Calculated properties

In experiments on unstrained ZrO2 (monoclinic, P21/c), the smallest direct gap is 5.3 eV (electron energy loss spectroscopy). When ZrO2 [I41/amd] (on the lattice of NbO2) is calculated with DFT (PBEsol), the theoretical smallest direct gap is 3.473 eV.

We ran mBJ on LuCuNI [P3m1] and found that its theoretical smallest direct gap is 2.049 eV.

We ran hybrid DFT (HSE06) on CaMgF4 [P4/mmm] and found that its theoretical smallest direct gap is 8.559 eV.

We ran DFT (PBE) on a sheet of SnTe (-1.5% uniaxial strain in its plane, at right angles to a shortest lattice vector) (remark: doubtful: the k-points may have missed a band edge, or a crossing of bands) and found that its theoretical smallest direct gap is 0.711 eV.

When ScCu2InO4 [P2/m] (+0.5% biaxial strain in the (001) plane) is calculated with DFT (PBE), the theoretical smallest direct gap is 1.311 eV.

In experiments on HfO2 (monoclinic, P21/c), the smallest direct gap is 5.61 eV (powder, 300 K, diffuse reflectance). We ran GW (G0W0@LDA) on tetragonal HfO2 and found that its theoretical smallest direct gap is 6.630 eV.

When Si2O3 [Cmcm] is calculated with rev-vdW-DF2, the theoretical smallest direct gap is 0.740 eV.

We ran PBEsol+D3 on a sheet of BiSbTe3 (+3% biaxial strain in its plane) and found that its theoretical smallest direct gap is 0.954 eV.

We ran HSEsol on Li2BiSbO6 [P4/m] (at 12 GPa) and found that its theoretical smallest direct gap is 1.951 eV.

We ran PBE+D3 on MgZnSn2O6 [R3] (+1% biaxial strain in the (0001) plane) and found that its theoretical smallest direct gap is 1.676 eV.

When Mg7ZnO8 [Cmmm] (-1.5% uniaxial strain along [100]) is calculated with DFT (PBE), the theoretical smallest direct gap is 4.420 eV.

When a two-dimensional (2D) nanosheet of AgInI2 (-1.6% uniaxial strain along a shortest lattice vector) is calculated with DFT (PBE), the theoretical smallest direct gap is 2.231 eV.